Simulation summary

trigonal GaLa3Sn2 (space group No. 164) / r2SCAN / D(E) averaged from about 0.2 eV below to about 0.2 eV above E_F 0.750 states/eV per atom
B1 AlN, -2.4% (001) biaxial strain / r2SCAN / theoretical direct band gap 6.728 eV [measured: AlN (F-43m): smallest direct gap 5.93 eV (film, spectroscopic ellipsometry)]
rhombohedral Cu5Sn (space group No. 155), using the Cu5Ge cell parameters / AM05 / D(E) averaged from about 0.2 eV below to about 0.2 eV above E_F 0.265 states/eV per atom
cubic Cl2Sr, -1.2% (111) biaxial strain / GLLB-SC / theoretical VBM–CBM gap 9.3 eV [measured: unstrained Cl2Sr (Fm-3m): band gap 7.5 eV]